LDA predicts that C5H12N2S (space group #14) (P = 2 GPa) has a volume per atom of 7 Å^3/atom. In the lab, C5H12N2S (P21/c) at ambient pressure shows a volume of 9.82 Å³/atom (293 K, diffraction).
r2SCAN+D3(BJ) predicts that CO14 (space group #166) (remark: doubtful: two programs disagree under rVV10) has a volume per atom of 12 Å^3/atom.
r2SCAN gives Cd3HgSe4 (cadmium mercury selenide) (space group #6) ((100) biaxial strain, ε = -2.4%) a volume per atom of 28 Å^3/atom.
r2SCAN predicts that CoPd2NiSi4 (cobalt palladium nickel silicide) (space group #6) ((001) biaxial strain, ε = -3%) has a volume per atom of 13 Å^3/atom.
PBEsol predicts that A15 niobium-tin (space group #223) has a volume per atom of 18 Å^3/atom. In experiments on it, the volume is 18.64 Å³/atom (diffraction).
r2SCAN gives Cs4Te3Se (space group Pm) a volume per atom of 45 Å^3/atom.
r2SCAN predicts that Ni3Ag intermetallic (space group #221) has a volume per atom of 12 Å^3/atom.
rVV10 predicts that C4H5BrN2O (space group #2) (P = 1 GPa) has a volume per atom of 10 Å^3/atom. As measured, C4H5BrN2O (P-1) at ambient pressure has a volume of 11.53 Å³/atom (293 K, diffraction).